Simulation summary

PET-MAD-S 1.6 (machine-learned potential) predicts that Mo3Ta4 (space group P6/mmm) has a formation energy of -0.05 eV atom⁻¹. GAM predicts that the (100) surface of Rb5H3Cl2 (space group C2/m) (12.5 Å film) has a calculated lowest direct bandgap of 2.330 eV. MACE-MPA-0 (machine-learned potential) predicts that Ga8AsP3Sb4 (space group C2/m) has a shear modulus (VRH average) of 24.65 GPa, a VRH Young's modulus of 64.17 GPa, an ω_max(Γ) of the simulation cell of 216.1 cm-1, an energy relative to the composition-weighted average of Ga2PSb and Ga2AsSb in their C2/m forms of 2.830 meV per atom, a Poisson's ratio (Hill) of 0.302 and a longitudinal wave speed cL in a polycrystal of 3.769 km s⁻¹. rVV10 predicts that rhombohedral BiI3 (space group R-3) has an elastic stiffness constant C44 of 7.20 GPa and a Poisson's ratio (Hill) of 0.285. DFT-PBEsol predicts that CrNb2B2 (space group P4/mbm) has a theoretical density of 7.697 g/cc, a ⟨dNN⟩ of 2.164 Å, an a-axis lattice constant of 5.894 Å, a c of 3.222 Å and an average bond length from Cr to its 4 closest atoms of 2.384 Å. As measured, it has a = 5.925, c = 3.24 Å (powder, experimental cell quoted from ICSD 613529). DFT (LDA) predicts that Cd2BiSbAs2O10 (space group P1) (remark: doubtful: it includes the strain energy of another functional's geometry) has an energy relative to the composition-weighted average of CdBiAsO5 and CdSbAsO5 in their P-1 forms of -2.448 meV per atom. DFT-r2SCAN predicts that the Zn3Mg2S2Te3(11-20) surface (space group R3m) (thickness t = 6.3 Å) has a surface energy of 0.36 J/m^2. DFT-HSE06 gives Ta4CuTe4Se4 (space group I-4m2) a density of states within about 0.4 eV of the Fermi energy of 0.539 states/eV per atom. DFT-PBEsol gives a neutral vacancy on the Si sublattice in RuTaSi (space group Pnma) (24 atoms per supercell, pure elements as reference) a formation enthalpy of 3.99 eV. PET-MAD-S 1.6 (machine-learned potential) gives SrMg2Pt (space group R3m) a cell volume per atom of 26.4 A^3/atom. DFT (LDA) gives a sheet of Sb2SeTe2 (space group P21/m) (1 layer) (remark: doubtful: it includes the strain energy of another functional's geometry) a formation energy of -0.08 eV atom⁻¹. DFT (LDA) gives a neutral vacancy on the Ta sublattice in WTaS4 (space group R3m) (supercell of 24 atoms) a density of states within about 0.4 eV of the Fermi energy of 0.285 states/eV per atom.